Computed values

Q: What does LDA give for manganese ditelluride (MnTe2) (P6_3/mmc) (remark: doubtful)?
A: The volume per atom is 22 Å³ per atom.
As measured, MnTe2 (Pa-3) has a volume of 27.89 Å³/atom (diffraction).

Q: What does GGA-PBE give for MoNb4C2N3 (R-3m) (at 5 GPa)?
A: The volume per atom is 11 Å³ per atom.